Calculated properties

PBEsol, from the optical spectrum run on CP2Sc4 (space group Pbam), wavelength: 633, thickness: 10 finished: plasma energy of the free electrons = 2.53 eV
optB86b-vdW run on brizziite (sodium antimonate) finished: formation energy = -1.7 eV per atom
DD-RSH-CAM with spin-orbit coupling run on Ba2BiLuO6 (space group R-3) finished: calculated band gap = 4.6 eV
r2SCAN+rVV10 run on AuInY2 (space group Fm-3m) finished: net magnetic moment = 0.0 μB per atom
DFT-r2SCAN run on NiO4Sb (space group I41md) finished: largest atomic moment = 1.01 μB, magnetisation = 0.19 T, size of the spin polarisation at Fermi level = 100 %, lead of parallel spins over the best other order = 48 meV per magnetic atom
DFT-HSE06 run on cubic diamond (carbon) finished: volume = 6 Å³ per atom [measured: volume = 5.67 Å³/atom (diffraction)]
DFT-r2SCAN run on Ga3Ru4Ta (space group I4/mmm) finished: net magnetic moment = 0.0 μB per atom
DFT-HSE06 run on K2SnSe3 (space group P-1) finished: calculated least direct gap = 2.63 eV, calculated band gap with spin-orbit coupling = 2.57 eV
DFT-r2SCAN run on Al2HgS4 (space group I-4) finished: rise of the highest Raman-active line for 1% of linear compression = 13.7 cm⁻¹
DFT-r2SCAN run on ZrGe (space group Pnma) finished: formation energy = -0.9 eV per atom
r2SCAN+rVV10 run on TlSbP2Se6 (space group P21) finished: bulk modulus = 21 GPa
Boltzmann equation in r2SCAN+U, with Rh's mass set to 52 run on BeO4Rh2 (space group Pnma), temperature: 300, mass of: Rh, mass: 52.0 finished: mean lattice thermal conductivity at 300 K by the Boltzmann equation in r2SCAN+U, with one element's mass changed = 74.95 W/(m K), lattice thermal conductivity in its best direction at 300 K by the Boltzmann equation in r2SCAN+U, with one element's mass changed = 80.98 W/(m K), lattice thermal conductivity in its worst direction at 300 K by the Boltzmann equation in r2SCAN+U, with one element's mass changed = 68.72 W/(m K), ratio of the best direction's lattice thermal conductivity to the worst's at 300 K by the Boltzmann equation in r2SCAN+U, with one element's mass changed = 1.18, mean lattice thermal conductivity with one isotope of each element at 300 K by the Boltzmann equation in r2SCAN+U, with one element's mass changed = 75.38 W/(m K), mean width of the phonons, as a share of their frequency, at 300 K by the Boltzmann equation in r2SCAN+U, with one element's mass changed = 0.25 %
Boltzmann equation in r2SCAN+rVV10 run on GeInTe3 (space group R-3), temperature: 300 finished: mean lattice thermal conductivity at 300 K by the Boltzmann equation in r2SCAN = 1.75 W/(m K), lattice thermal conductivity in its worst direction at 300 K by the Boltzmann equation in r2SCAN = 0.72 W/(m K), ratio of the best direction's lattice thermal conductivity to the worst's at 300 K by the Boltzmann equation in r2SCAN = 3.18, mean width of the phonons, as a share of their frequency, in r2SCAN with dispersion forces at 300 K = 2.6 %, share of the lattice thermal conductivity that is tunnelling between modes in r2SCAN with dispersion forces at 300 K = 5.78 % [measured: thermal conductivity = 1.083 W/(m K) (polycrystal, 300 K, less the electrons' part, total conductivity less the Wiedemann-Franz electronic part)]
r2SCAN, from the Fermi surface run on Y4AsTe3 (space group Cmmm) finished: mean plasma frequency = 3.13 eV
DFT-HSE06 run on Al3BN4 (space group P1), without spin polarization finished: volume = 10 Å³ per atom
DFT-HSE06 run on boron subphosphide (space group R-3m), temperature: 300, grain: 100 finished: lattice thermal conductivity in its best direction at 300 K by the Boltzmann equation in HSE06 = 229.01 W/(m K), mean lattice thermal conductivity with one isotope of each element at 300 K by the Boltzmann equation in HSE06 = 251.15 W/(m K), share of the heat-carrying phonons' scattering that is by four-phonon collisions at 300 K by the Boltzmann equation in HSE06 = 1.0 %, free path beyond which half of the heat is carried at 300 K by the Boltzmann equation in HSE06 = 599.9 nm, lattice thermal conductivity along a at 300 K by the Boltzmann equation in HSE06 = 229.01 W/(m K), lattice thermal conductivity along b at 300 K by the Boltzmann equation in HSE06 = 229.01 W/(m K) [measured: thermal conductivity = 0.38 W/(cm K) (polycrystal, 298 K, impure oligocrystalline sample)]